Simulation summary

We ran DFT-PBEsol on a 2D slab of P (-0.8% uniaxial strain along the shortest lattice vector) and found that its theoretical band gap is 0.67 eV.
When rhombohedral perovskite CsGeI3 (+0.5% isotropic strain within the (11-20) plane) is calculated with MACE-MPA-0 (machine-learned potential), the energy relative to the unstrained cell is 0.141 meV/atom and the mean in-plane stress, positive in tension is 0.098 GPa.
When Ca1 O6 Sr1 Ti2 in #25 (-1% isotropic strain within the (001) plane) is calculated with PET-OMat-S (machine-learned potential), the energy relative to the unstrained cell is 1.183 meV/atom and the mean in-plane stress, positive in tension is -1.241 GPa.
When hcp Pt in P63/mmc is calculated with DFT-PBEsol, the density of states within about 0.2 eV of the Fermi level is 1.891 states/eV per atom and the mean Fermi velocity is 3.745 10⁵ m/s.
When gamma-TiAl ([100] axis strained uniaxially by +1%) is calculated with EAM (force field), the lowest optical phonon at the zone centre (negative if imaginary) is 272.0 cm⁻¹.
When Hf1 Pb3 S9 Ti2 in #65 is calculated with DFT-PBE (remark: doubtful: it includes the strain energy of another functional's geometry), the energy of formation is -0.89 eV per atom.
We ran DFT-PBE on Se in Pmc21 (at 4 GPa) and found that its density of states within about 0.2 eV of the Fermi level is 0.425 states/eV per atom.
We ran DFT-PBE on BaZn2Ga2 in P4/nmm and found that its density of states within about 0.2 eV of the Fermi level is 0.475 states/eV per atom.
When Ni2AgSn in F-43m is calculated with DFT-PBE, the volume is 15.1 Å³ per atom.
In experiments on unstrained GaP (F-43m), the volume is 20.24 Å³/atom (diffraction). We ran DFT (LDA) on GaP in R-3m (-0.8% biaxial strain in the (10-10) plane) and found that its volume is 19.9 Å³ per atom.
When ordered Ta0.5Nb0.5P in #166 is calculated with PET-OMAD-S (machine-learned potential), the shear modulus (Hill average) is 55.16 GPa, the Young's modulus (Hill average) is 150.6 GPa, the elastic constant C11 is 259.8 GPa, the elastic constant C12 is 131.2 GPa, the elastic constant C13 is 168.8 GPa and the elastic constant C33 is 221.7 GPa.
We ran DFT-PBEsol on S4 Sn1 V1 in #156 (-2.25% isotropic strain within the (0001) plane) and found that its net moment is 0.17 μB per atom.
When a sheet of HgI2 (on the lattice of CdI2) is calculated with DFT-PBE, the electron affinity is 4.69 eV.
When unstrained WO3 (P21/c) is measured, the volume is 13.22 Å³/atom (diffraction). When ReO3-type WO3 ([001] axis strained uniaxially by +0.8%) is calculated with DFT (LDA), the volume is 13.7 Å³ per atom.
When TiVGe2Si2 in F222 (+1.6% uniaxial strain along [100]) is calculated with PET-OMAD-S (machine-learned potential), the volume is 14.1 Å³ per atom.
In the lab, CsCl (Pm-3m) shows a highest zone-centre phonon of 101 cm⁻¹ (film, far-infrared transmission). When alpha-CsCl in #221 (+1.5% biaxial (111) strain at constant perpendicular cell length) is calculated with DFT-PBEsol (remark: without LO-TO splitting), the top optical phonon is 91 cm⁻¹.
We ran DFT-PBE on a 2D slab of Se1 Te1 W1 (under an in-plane biaxial strain of -1%) (remark: doubtful) and found that its electron affinity is 3.82 eV.
We ran SevenNet-0 (machine-learned potential) on monoclinic Li2CO3 (+0.8% isotropic strain within the (001) plane) and found that its energy relative to the unstrained cell is 0.436 meV/atom and its mean in-plane stress, positive in tension is 0.845 GPa.
When Al3 Pd5 in #55 (-3% isotropic strain within the (010) plane) is calculated with PET-OMat-S (machine-learned potential), the volume is 14.2 Å³ per atom.
We ran MACE-MPA-0 (machine-learned potential) on Al1 Ga2 O6 Sc1 in #8 (+1.5% isotropic strain within the (001) plane) and found that its energy relative to the unstrained cell is 4.864 meV/atom and its mean in-plane stress, positive in tension is 4.599 GPa.
When zinc-blende SiGe in F-43m is calculated with DFT (LDA), the shear modulus (Hill average) is 58.59 GPa, the Young's modulus (Hill average) is 143.1 GPa, the energy relative to the P3m1 structure is 3.36 meV/atom, the Poisson's ratio (Hill average) is 0.221 and the Vickers hardness (empirical estimate) is 8.847 GPa.
When Mg1 O2 Sn1 in #156 (at the lattice parameters of MgZnO2) is calculated with SCAN, the density of states within about 0.4 eV of the Fermi level is 0.132 states/eV per atom.
We ran DFT-PBEsol on Hf1 O6 Si2 in #21 (-1.6% isotropic strain within the (100) plane) (remark: doubtful) and found that its hole mass (harmonic mean over directions) is 2.342 m_e.
When RhCuAl2 in P4mm is calculated with DFT-r2SCAN, the density is 6.745 g/cm³, the mean distance to the nearest neighbour is 2.499 Å, the lattice constant a is 3.191 Å, the lattice constant c is 5.328 Å and the mean distance from the Rh site to its 12 nearest neighbours is 2.727 Å.